Calculated properties

compound  space group  system  functional  remark  volume [Å³/atom]  lab value
Mg2CdZnO4  P4mm  +0.8% uniaxial strain along [110]  MACE-MPA-0 (machine-learned potential)  -  11  -
trigonal CSi3  #156  +2.4% uniaxial strain along [0001]  GFN1-xTB (tight binding)  -  16  -
tetragonal FeO  #131  -  MACE-MPA-0 (machine-learned potential)  not the ground state; doubtful: it relaxed to a cell whose proportions differ from the given one's by over 8%  13  FeO (R-3m): volume 10.07 Å³/atom (8 K, diffraction)
wurtzite ZnSe  #186  +1.5% biaxial strain in the (0001) plane  PET-MAD-S 1.6 (machine-learned potential)  -  23  unstrained ZnSe (P63mc): volume 22.39 Å³/atom (diffraction)
orthorhombic AlB3N4  #44  at 1 GPa  PBE+D3(BJ)  -  10  -
Pb4SSe3  P4/mmm  -  PBEsol  -  28  -
rock-salt InN  Fm-3m  -  PBEsol  -  12  InN (P63mc): volume 15.39 Å³/atom (diffraction)
WNbS4  C2/m  at 3 GPa  PBE+D3(BJ)  -  17  -
perovskite KZnF3  Pm-3m  -  PBEsol  -  13  volume 13.29 Å³/atom (diffraction)
cubic AgP3  #221  -  PBE  -  16  -
anatase (TiO2)  -  +2% uniaxial strain along [110]  GFN1-xTB (tight binding)  -  10  unstrained TiO2 (I41/amd): volume 11.17 Å³/atom (diffraction)
GeZrO4  P-4m2  -  BLYP  -  12  GeZrO4 (I41/a): volume 10.41 Å³/atom (diffraction)
NaCl-type CeO  -  -  PBE  -  16  -
trigonal K2PdC2  #164  -  PBEsol  -  23  -
rhombohedral Hf2Zr2CN3  #166  -  PBEsol  -  12  -
cubic BiI  #225  -  PBE+D3(BJ)  -  37  BiI (C2/m): volume 39.78 Å³/atom (diffraction)
orthorhombic Al3PAs2  #44  -  PBE  -  23  -
cubic Mn3Co20P6  #225  -  PBE  -  11  -
hexagonal W3AlC2  #194  -  PBE  -  13  -
cubic GaAlO3  #221  -  PBEsol  -  10  -
Pb2TiMoO6  I4/m  -  r2SCAN  -  12  -
hexagonal Mo2S3Te  #187  P3m1 order with 12% unlike pairs  LDA  -  19  -
MnTi2O4 spinel  -  +2% uniaxial strain along [001]  PET-OMat-S (machine-learned potential)  -  12  -
cubic BaTiO3  Pm-3m  -  PBE  -  13  volume 12.86 Å³/atom (diffraction)